Simulation summary

Crystal, Space group, System, Method, Result, experimental value
wurtzite gallium nitride, P63mc, uniaxial strain ∥ [11-20]: +1.2%, HSE06 hybrid DFT, calculated minimum direct band gap 3.175 eV; strain energy per atom 1.608 meV atom⁻¹; uniaxial normal stress (compression negative) 3.654 GPa, unstrained GaN (P63mc): band gap = 3.4 eV (bulk)
BaCaB2O5, C2, -, HSE06 hybrid DFT, calculated minimum direct band gap 6.499 eV, -
rhombohedral SrAlInSnO6, R3, -, RS-DDH, calculated minimum direct band gap 5.832 eV, -
monoclinic ordered Mg0.25Hg0.75S0.25Se0.5Te0.25, Cm, biaxially strained by -2.4% in the (100) plane, PBEsol0, calculated minimum direct band gap 1.347 eV, -
ScAlN2, R-3m, -, DFT-LDA, calculated minimum direct band gap 2.438 eV, -
AgGaGeSe4, I-4, -, r²SCAN+D3(BJ), calculated minimum direct band gap 1.692 eV, "Ag0.5Ga0.5Ge0.5Se2 (alloy, I-42d): band gap = 2.01 eV (UV-Vis diffuse reflectance)"
cubic Ca6ZrSe8, Fm-3m, "+2.4% biaxial strain parallel to (111), zero out-of-plane strain", HISS, calculated minimum direct band gap 2.963 eV, -
tetragonal AgCuAl2Se4, I-4, -, HSE06 hybrid DFT, calculated minimum direct band gap 2.225 eV, -
tetragonal silver indium sulfide, -, biaxially strained by -1.5% in the (001) plane, B3PW91, calculated minimum direct band gap 1.769 eV, "unstrained AgInS2 (chalcopyrite, I-42d): band gap = 1.87 eV (300 K)"
monoclinic Pb2HgSn3Se6, C2/m, uniaxial strain ∥ [010]: -3%, ωB97X, calculated minimum direct band gap 4.934 eV, -
tetragonal TiSi3C4, P-4m2, -, SCAN, calculated minimum direct band gap 1.638 eV, -
tetragonal ordered Cd0.5Zn0.5S, I-42d, at the lattice parameters of MgZnS2, HSE06 hybrid DFT, calculated minimum direct band gap 2.818 eV, -
rhombohedral ordered Mg0.2Cd0.2Zn0.6S, R3m, "uniaxially strained by +2% along [1-100], zero transverse strain", r²SCANh, calculated minimum direct band gap 2.830 eV, -
TiPtSi, F-43m, at 6 GPa, DSH, calculated minimum direct band gap 2.606 eV, -
triclinic Mg6SO3Se2, P1, biaxially strained by +3% in the (100) plane, DD-RSH-CAM, calculated minimum direct band gap 3.399 eV, -
tetragonal RbAgCl2, P4/nmm, -, RS-DDH, calculated minimum direct band gap 5.370 eV, -
tetragonal BeAg2PbS4, I-4, -, DD-r²SCANH, calculated minimum direct band gap 0.895 eV, -
BaCaPtO3, C2/m, -, r²SCAN+rVV10, calculated minimum direct band gap 1.266 eV, -
MgZn2S3, I-4m2, at 3 GPa, HSE06 hybrid DFT, calculated minimum direct band gap 3.859 eV, -
ScZnAlO4, R3m, +1.2% uniaxial strain along [0001], HSE06 hybrid DFT, calculated minimum direct band gap 4.991 eV, -
monoclinic ordered Cs1.5K0.5AuP, Pm, at the lattice parameters of Cs3KAg2P2, SOGGA11, calculated minimum direct band gap 0.981 eV, -
monoclinic K2CaIBr3, Cm, uniaxial strain ∥ [010]: +3%, HSE06 hybrid DFT, calculated minimum direct band gap 4.735 eV, -
rhombohedral Cd3Zn4Se7, R3m, -, HSE06 hybrid DFT, calculated minimum direct band gap 1.708 eV, -
rhombohedral MgPO3, R-3, -, HISS+SOC, calculated minimum direct band gap 4.763 eV, -